Computed values

DFT (r2SCAN) predicts that orthorhombic MnFe2Pt4Ni5 in Pmmm, No. 47 has a net spin moment of 1.3 μB/atom. PW91 predicts that cubic NiPd in Pm-3m, No. 221 (at p = 1.5 GPa) has a net spin moment of 0.4 μB/atom. r²SCAN+rVV10 gives CsFeS2 in Immm (+1% uniaxial strain along [010]) a net spin moment of 0.0 μB/atom. revPBE predicts that tetragonal Ag2MnSnS4 in I-42m, No. 121 has a net spin moment of 0.6 μB/atom. DFT (LDA) predicts that LaCrGe3 in P63/mmc (-3% biaxial strain in the (10-10) plane) has a net spin moment of 0.2 μB/atom. In experiments on unstrained LaCrGe3 (hexagonal, P63/mmc), the saturation moment per atom is 0.25 μB. PBEsol+U predicts that orthorhombic CoPtF4 in Cmmm, No. 65 (remark: doubtful: the run may have ended in a false, metastable or unconverged electronic or spin state) has a net spin moment of 0.2 μB/atom. LDA+U predicts that grattarolaite (Fe3PO7) in R3m (-2.4% biaxial strain in the (0001) plane) (remark: not the ground state) has a net spin moment of 1.4 μB/atom. DFT (LDA) gives monoclinic NiFe in C2/m, No. 12 (-1.5% biaxial strain parallel to (100)) a net spin moment of 1.6 μB/atom. Experimentally, unstrained Fe0.5Ni0.5 (alloy, Fm-3m) has a saturation moment per atom of 1.69 μB (experimental value quoted from Swartzendruber et al.). PW91 predicts that rhombohedral CaCo4O8 in R-3m, No. 166 has a net spin moment of 0.1 μB/atom. DFT (PBEsol) gives tetragonal CuZrMoO6 in P4_2nm, No. 102 a net spin moment of 0.1 μB/atom. revTPSS gives rhombohedral MnSbO3 in R3m, No. 160 (-1% biaxial strain parallel to (0001)) a net spin moment of 0.8 μB/atom. DFT (r2SCAN) predicts that hexagonal CsVSiO4 in P6_3, No. 173 has a net spin moment of 0.3 μB/atom. PBE+U gives monoclinic CdCrGeO5 in C2/c, No. 15 a net spin moment of 0.2 μB/atom. DFT (PBEsol) predicts that orthorhombic Fe2Co3Pt in Cmmm, No. 65 (-3% uniaxial deformation along [001], cell otherwise fixed) has a net spin moment of 1.8 μB/atom. DFT (r2SCAN) gives cubic lanthanum orthoferrite in Pm-3m, No. 221 a net spin moment of 0.8 μB/atom. Experiment gives LaFeO3 (orthorhombic perovskite, Pnma) a saturation moment per atom of 0.0088 μB (single crystal, in a saturating field, weak ferromagnetic moment of canted antiferromagnet). optB86b-vdW predicts that monoclinic copper(I) chromite (CuCrO2) in C2/m, No. 12 has a net spin moment of 0.0 μB/atom. DFT (PBE) predicts that CrVSe4 in Imma has a net spin moment of 0.5 μB/atom. DFT (PBEsol) predicts that La2FeAlO6 in P4/mmm has a net spin moment of 0.2 μB/atom. DFT (PBEsol) gives CsMn2P2 in I4/mmm (spins ferromagnetic) a net spin moment of 0.7 μB/atom. PBE+U predicts that orthorhombic Sr5Fe2CrO10 in Fmm2, No. 42 has a net spin moment of 0.1 μB/atom. DFT (PBE) gives tetragonal monostrontium ruthenate (SrRuO3) in I4/mcm, No. 140 ((001) plane strained biaxially by -2.4%, remaining dimensions unchanged) a net spin moment of 0.4 μB/atom. When unstrained SrRuO3 (Pnma) is measured, the saturation moment per atom is 0.32 μB. LAK predicts that cubic neodymium ferrite (NdFeO3) in Pm-3m, No. 221 (at p = 10 GPa) (remark: not the ground state) has a net spin moment of 1.4 μB/atom. DFT (PBEsol) predicts that trigonal CuCrTe2 in P-3m1, No. 164 has a net spin moment of 0.8 μB/atom. DFT (PBEsol) predicts that Mn2NiCdSb2 in R3m has a net spin moment of 1.2 μB/atom. AM05 gives FePtNi2 in P-6m2 (-1.2% uniaxial strain along [1-100]) a net spin moment of 1.1 μB/atom. DFT (PBEsol) predicts that FePdB2 in Amm2 has a net spin moment of 0.4 μB/atom. DFT (PBEsol) predicts that cubic AgCuCoSn in F-43m, No. 216 (at p = 5 GPa) (remark: doubtful) has a net spin moment of 0.0 μB/atom. DFT (LDA) gives L10 iron platinum a net spin moment of 1.5 μB/atom. Measurements on it find a net moment of 1.7 μB/atom. hybrid DFT (HSE06) gives tetragonal Sb2Sr2CdFe2O8 in I4/mmm, No. 139 a net spin moment of 0.5 μB/atom. DFT (PBEsol) gives GdCoAgB2 in I-4m2 (at 4 GPa) a net spin moment of 1.5 μB/atom. DFT (PBE) predicts that tetragonal Fe2Ni3 in I4/mmm, No. 139 has a net spin moment of 1.5 μB/atom. In experiments on Fe0.4Ni0.6 (alloy, Fm-3m), the saturation moment per atom is 1.45 μB. DFT (PBE) gives orthorhombic VNbO4 in Cmmm, No. 65 a net spin moment of 0.3 μB/atom.